First-principles data

Sr3Mg2As4 [C2/m]
functional: PBEsol+D3(BJ)
remark: doubtful: it includes the strain energy of another functional's geometry
E_f: -0.99 eV/atom

intermetallic ScV₄Ru₅ [P4/mmm, #123]
functional: HSE
remark: doubtful: it includes the strain energy of another functional's geometry
E_f: -0.46 eV/atom

Ta₄La₂SiGe₃C₂ [I4mm, #107]
functional: PET-MAD-S 1.6 (machine-learned potential)
E_f: -0.70 eV/atom

intermetallic TaNb₂W₃ [P4/mmm, #123]
functional: r2SCAN+SOC
E_f: -0.05 eV/atom

smirnite (Bi₂TeO₅)
functional: r2SCAN+D3(BJ)
E_f: -1.30 eV/atom

intermetallic Sr₂PdIn₂ [C2/m, #12]
functional: r²SCAN
E_f: -0.63 eV/atom

Ti₄CaSrBa₂O₁₂ [I4mm, #107]
functional: r2SCAN+rVV10
E_f: -3.53 eV/atom

In₅GeS₄ [I4/m, #87]
functional: r²SCAN
E_f: -0.49 eV/atom

calcium cadmium phosphide Ca₂Cd₂P₃ [C2/m, #12]
functional: HSE
E_f: -0.77 eV/atom

indium lutetium oxide InLuO₃ [Cmcm, #63]
functional: optB88-vdW
remark: doubtful: it includes the strain energy of another functional's geometry
E_f: -2.84 eV/atom

intermetallic TiCo [Pnma, #62]
functional: SOGGA
remark: doubtful: it includes the strain energy of another functional's geometry
E_f: -0.37 eV/atom
lab value: TiCo (Pm-3m): formation enthalpy -82.6 kJ/mol, or -0.428 eV/atom (298 K, direct synthesis calorimetry)

PtSeTe [P-3m1, #164]
functional: vdW-DF-C09
remark: doubtful: it includes the strain energy of another functional's geometry
E_f: -0.26 eV/atom